Calculated properties

DFT-LDA predicts that Co2PtMn [Pmmm] (remark: not the ground state; doubtful; without LO-TO splitting) has a top optical phonon of 295 cm⁻¹.

B1WC predicts that tetragonal carbon diselenide [P42/mnm] has a calculated smallest direct gap of 3.429 eV.

DFT-LDA predicts that PbSnSeTe [P3m1] has a volume of 34.2 Å³ per atom.

HSE06+D3 gives monoclinic diarsenic triselenide [C2/m] (at p = 4.5 GPa) a longest distance from Se to its first shell of neighbours of 2.728 Å and a change in volume of -12.25 %.

TM gives TiNiGe [P-62m] (remark: doubtful: it includes the strain energy of another functional's geometry) an energy of formation of -0.75 eV per atom.

optB88-vdW predicts that Sn2Se3Te [R3m] has a density of states within about 0.2 eV of the Fermi level of 0.732 states/eV per atom.

SevenNet-0 (machine-learned potential) predicts that orthorhombic CaAg2SiS4 [Pmn21] (ε_biax = +3% in the (001) plane) has a volume of 24.2 Å³ per atom.

r²SCAN+SOC predicts that trigonal Al5Co [P-3m1] (in the PtAl5 lattice) has a density of states within about 0.2 eV of the Fermi level of 0.436 states/eV per atom, a largest spin moment on one atom of 0.987 μB and a largest orbital moment on one atom, in size of 0.038 μB.

DFT (r2SCAN) predicts that tetragonal AgCoTi2 [I4/mmm] (remark: doubtful) has a net moment of 0.41 μB per atom.

DFT (r2SCAN) predicts that rhombohedral Ti5Zr2C3N4 [R3m] has a density of states within about 0.4 eV of the Fermi level of 0.307 states/eV per atom.

N12 gives monoclinic HfCs4O4 [C2/m] (remark: doubtful: it includes the strain energy of another functional's geometry) an energy of formation of -1.57 eV per atom.

PBEsol+U gives cubic Tl3Er [Pm-3m] a volume of 26.4 Å³ per atom. When Tl3Er (Pm-3m) is measured, the volume is 25.32 Å³/atom (diffraction).

PET-OMAD-S (machine-learned potential) predicts that trigonal BiMgKI6 [P312] has a lowest optical phonon at the zone centre (negative if imaginary) of 13.51 cm⁻¹.

DFT (PBEsol) predicts that tetragonal Ni4Rh [I4/mmm] (ε_biax = -1% in the (001) plane) has a lattice constant a of 2.508 Å, a lattice constant c of 17.57 Å, a density of 10.15 g/cm³, a mean distance to the nearest neighbour of 2.459 Å, a shortest distance from Ni to its first shell of neighbours of 2.440 Å and a longest distance from Ni to its first shell of neighbours of 2.568 Å.

DFT (r2SCAN) gives CsNa2P [R3m] a hole mass (harmonic mean over directions) of 0.809 m_e.

PET-OMat-S+D3(BJ) (machine-learned potential) gives Rb4AgI5 [Immm] a lowest optical phonon at the zone centre (negative if imaginary) of -55.84 cm⁻¹.